DFT results

formula	space group	system	functional	calculated band gap [eV]	lab value
stishovite (silicon dioxide)	-	-	DFT-PBE	5.37	optical gap 8.75 eV (single crystal, 290 K, optical absorption threshold)
Pb2ZrTiO6 (lead zirconate titanate 50/50)	I4/m, No. 87	+1.5% biaxial strain in the (001) plane	DFT-PBEsol	2.05	-
Pb2ZnSTe2	P3m1	-	HSE06@PBE	1.44	-
Cd2S4SeZn3	R3m, No. 160	-3.6% biaxial strain in the (0001) plane	revPBE+D3(BJ)	0.68	-
HfO8SiSn2	R3m, No. 160	on the lattice of Sn2GeSiO8	HSE06@PBE	5.01	-
Au2In3Pd	R3m, No. 160	at 2 GPa	DFT-PBEsol	0.00	-
tetragonal barium acetylide	-	-	HSE06@PBE	2.63	-
Cu2NiSe3	P-6m2, No. 187	at 3 GPa	DFT-PBEsol	0.00	-
InB3P4	P-43m	-	DFT-HSE06	0.53	-
K4S4Sn	P-43m, No. 215	-0.75% biaxial strain in the (001) plane	PBE0@PBE	3.56	-
CsRbScTlCl6	F-43m	-	WC	3.23	-
CdO6Sn2Zn	R3, No. 146	-1% biaxial strain in the (0001) plane	PBE0@PBE	3.46	-
NbWHf2Ge8	Pmmm	-	DFT-PBEsol	0.00	-
Br6K5Rb	C2/m, No. 12	on the lattice of RbK5Cl6	DFT-r2SCAN	5.45	-
As5Ga3In3Sb	Cm, No. 8	+1.5% uniaxial strain along [010]	DFT (LDA)	0.00	-
AlN2Sc	P3m1, No. 156	at 4 GPa	GW (G₀W₀@PBEsol)	4.25	-
GeSi5N8	Pm	+1.5% biaxial strain in the (001) plane, other dimensions held	HSE06@PBE	5.11	-
Sc2InAl3N6	Cm	-4.5% biaxial strain in the (001) plane	DFT-PBEsol	1.75	-
La2In	P63/mmc	-	revPBE	0.00	-
C10Ge7SiSn2	C2, No. 5	+0.75% shear strain between [100] and [001]	DFT-HSE06	2.17	-
WNbS3Se	-	sheet, -1.5% uniaxial strain in its plane, at right angles to a shortest lattice vector	GFN1-xTB (tight binding)	0.00	-
AgCdCu	Imma, No. 74	+1% biaxial strain in the (010) plane	AM05	0.00	-
Hf2N6NbZr3	P3m1, No. 156	-	revPBE	0.00	-
Al2BN3	P3m1	at 6 GPa	DFT-r2SCAN	5.06	-
GeN4Sn2	Pm, No. 6	-	DFT-PBEsol	0.41	-
CsRbPb2Br6	P4/mmm	-	DFT-PBEsol	1.42	-
O6Pb2ScTa	C2/m, No. 12	-	DFT-PBE	2.31	-
AsGaIn2P2	Imm2, No. 44	-	PBE0@PBE	1.83	-
Al3Ga5S8	P3m1, No. 156	-	DFT (LDA)	1.03	-
FeLa2S6Sn	Fm-3m, No. 225	-	HSEsol	0.00	-
FePtPdNi	Pmmm	at 16 GPa	DFT-r2SCAN	0.00	-
InSn	C2/m, No. 12	on the lattice of AgIn	revPBE	0.00	unstrained InSn (phase not stated): band gap 0 eV (a metal, no gap)